Calculated properties

antifluorite dipotassium hexachloroplatinate, O substitutional on Cl
functional: DFT-HSE06
E(+1/0) - E_VBM: 0.31 eV
E_CBM - E(+1/0): 2.76 eV
E(0/-1) - E_VBM: 2.91 eV
E_CBM - E(0/-1): 0.16 eV

brannerite-type zinc metavanadate (space group C2/m)
functional: DFT-r2SCAN
computed direct band gap: 2.65 eV
measured: smallest direct gap 2.6 eV (powder, diffuse reflectance)